Simulation summary

Formula	Symmetry	Theory	Remark	Formation energy [eV per atom]	experiment
InGaSeTe	#160	PBE+D3(BJ)	-	-0.34	-
TiCoCu2	#47	DFT-PBE	-	-0.01	-
RhCuF8	#44	DFT (LDA)	-	-1.46	-
rutile hafnium dioxide	-	DFT (r2SCAN)	doubtful: it includes the strain energy of another functional's geometry	-3.88	HfO2 (P21/c): formation enthalpy = -1145 kJ/mol (298 K, Barin thermochemical tables)